compound & space group & case & expt. & functional & remark & result \\
\hline
W2Mo2S3Te5 & P3m1 & - & - & LDA & - & theoretical highest occupied to lowest unoccupied eigenvalue gap 0.023 eV \\
Ti5W3C4 & R3m & Hf substituting for W (site 3 of 3), 1 in 12 & - & r2SCAN & doubtful: the average over energy may be far from the value at the Fermi level itself, and can even change the other way & DOS near EF (about ±0.4 eV) 0.637 states/eV per atom \\
zircon-type ScVO4 & I41/amd & P_V, 1 in 6 & undoped ScVO4 (I41/amd): optical gap = 3.49 eV (77 K, lowest band of the luminescence excitation spectrum) & MVS & - & theoretical maximum gap around the Fermi energy 3.248 eV; theoretical highest occupied to lowest unoccupied eigenvalue gap 3.248 eV \\
NbMoPt14 & P4/mmm & N_i^{×}, 32-atom cell & - & vdW-DF3-opt1 & - & DOS near EF (about ±0.4 eV) 0.844 states/eV per atom \\
Ag7Cu3 & Amm2 & - & - & PBEsol & - & volume per atom 15.1 Å3/atom \\
IrInO4 & P2/c & (001) face, 10.6 Å film & - & PBEsol & - & WF 5.79 eV \\
Pt5Ni3 & P4/mmm & Cu substituting for Ni (site 2 of 2), 16.7% Cu & - & vdW-DF-C09 & - & DOS near EF (about ±0.4 eV) 1.402 states/eV per atom; spin polarization ratio near the Fermi energy -27.24 %; total magnetization of the cell 6.317 μ_B; largest local spin magnetic moment μ_spin 0.769 μ_B \\
Rb2PdPtO4 & Amm2 & (010) face, 9.7 Å film & - & PBEsol & - & surface energy 0.17 J/m² \\
MgPtSn & P-62m & (10-10) face, 17.2 Å film & - & r2SCAN & - & average nearest-neighbor distance 2.726 Å; extent of the slab's atomic coordinates along the surface normal 16.05 Å; shortest interatomic distance 2.579 Å \\
delafossite YCuO2 & R-3m & S_O, 1 in 26 & - & r²SCAN+rVV10 & - & energy of substitution 2.84 eV \\
SnGe11 & Pm & Sb_Ge (site 1 of 11), 1 in 44 & - & r2SCAN & - & a-axis length 7.096 Å; b lattice parameter 4.092 Å; c-axis lattice parameter 10.02 Å; average bond length at the dopant site (4 nearest neighbors) 2.668 Å; volumetric strain based on volume per atom 1.706 % \\
ScTaO4 & Pmn21 & (010) face, 12.6 Å film & - & PBEsol & - & electron affinity χ 3.10 eV \\